DFT results

compound; space group; system; theory; result; experimental value
Na4Li2Mn3O6; C2/c; -; PBE+U; maximum spin magnetic moment on a single atom 4.510 μ_B; -
CoGeO3; C2/c; moments aligned ferromagnetically; PBEsol+U; maximum spin magnetic moment on a single atom 2.562 μ_B; CoGeO3 (C2/c): ordered moment = 4.39 μB (single crystal, for Co, 3 K, single-crystal neutron diffraction)
Ba2MnSnO6; P-3m1; -; DFT (PBE); maximum spin magnetic moment on a single atom 2.761 μ_B; -
pyrochlore Y2Mn2O7; -; alternating spin-up and spin-down (001) planes; DFT (PBEsol); "maximum spin magnetic moment on a single atom 2.418 μ_B; energy referenced to the solution from a ferromagnetic initial guess -0.36 meV per Mn atom"; -
GdYBr6; -; sheet; hybrid DFT (HSE06); maximum spin magnetic moment on a single atom 6.864 μ_B; -
calcite-type NiCO3; -; uniaxial strain ∥ [11-20]: +1%; DFT (PBEsol); "maximum spin magnetic moment on a single atom 1.511 μ_B; strain-induced change in total energy 0.568 meV per atom; uniaxial tensile stress (negative in compression) 2.315 GPa"; NiCO3 (R-3c): ordered moment = 1.9 μB (for Ni, at 4.5 K, by neutron diffraction, on a powder)
ScMn6Sn6; P6/mmm; -; DFT (PBE); maximum spin magnetic moment on a single atom 2.340 μ_B; ordered moment = 2.15 μB (for Mn, roughly, at 2 K, by neutron diffraction)
Li2NiW2O8; P-1; biaxially strained by -1.5% in the (010) plane; LDA+U; maximum spin magnetic moment on a single atom 1.768 μ_B; Li2NiW2O8 (P-1): ordered moment = 1.8 μB (for Ni, at 1.5 K, by neutron diffraction, on a powder)